In the lab, AlAs (F-43m) at ambient pressure shows a volume of 22.67 Å³/atom (diffraction). According to PET-MAD-S 1.6+D3(BJ) (machine-learned potential), B3 AlAs (P = 2 GPa) has a volume of 22 A^3/atom.
Experiment gives unstrained AlSb (F-43m) a smallest direct gap of 2.2 eV. At the hybrid DFT (HSE06) level, B3 AlSb (+3% strain along the [001] axis, no transverse cell relaxation) shows a calculated minimum vertical band gap of 2.042 eV.
According to DFT-LDA, cubic perovskite Rh3YB has a ΔE_f of -0.8 eV atom⁻¹.
At the DFT (PBEsol) level, cubic RhIn (Pm-3m) (cell parameters taken from YRh) shows a DOS within ~0.2 eV of E_F of 0.686 states/eV per atom, an average v_F of 3.635 10⁵ m/s, a ħω_p (directional average) of 4.370 eV and a directionally averaged resistivity–mean free path product of 12.88 10⁻¹⁶ Ω m².
When unstrained Pt (Fm-3m) is measured, the plasma energy is 5.15 eV (Drude fit by eye to infrared optical constants) and the plasma energy is 6.6 eV (300 K, infrared Drude fit). When unstrained Pt (fcc, Fm-3m) is measured, the plasma energy is 5.15 eV (optical). According to DFT-LDA, cubic Pt (Fm-3m) ((001) plane strained biaxially by +3%) has a DOS within ~0.2 eV of E_F of 1.759 states/eV per atom, an average v_F of 4.237 10⁵ m/s, a ħω_p (directional average) of 8.826 eV, a ħω_p,ab of 8.779 eV, an unscreened plasma frequency along c of 8.917 eV and a directionally averaged resistivity–mean free path product of 3.567 10⁻¹⁶ Ω m².
At the DFT (PBEsol) level, cubic ordered Sn0.375Si0.625 (P-43m) shows a volume of 25 A^3/atom.
In experiments on unstrained PtS (P42/mmc), the optical gap is 0.8 eV (300 K, direct). According to HSE06@PBE, PtS (P42/mmc) (-1.5% uniaxial strain along [001]) has a calculated minimum vertical band gap of 1.674 eV.
According to hybrid DFT (HSE06), tetragonal ordered Ge0.75Si0.25 (P-4m2) (+4.5% strain along the [001] axis, no transverse cell relaxation) has a calculated energy band gap of 0.6 eV.